Formula; Symmetry; System; Functional; Volume [Å³ per atom]; measured
titanium; #225; +1.5% biaxial strain in the (110) plane; PET-OMat-S (machine-learned potential); 17.6; unstrained Ti (P63/mmc): volume 17.64 Å³/atom (diffraction)
LiMnP2O7; #4; -; PBE+U; 12.3; volume 11.58 Å³/atom (diffraction)
ordered Ge1.5Si1.5N4; #6; -; PET-MAD-S 1.6 (machine-learned potential); 11.3; -
BaAl2ZrO6; P4/mmm; -; PBEsol; 10.4; -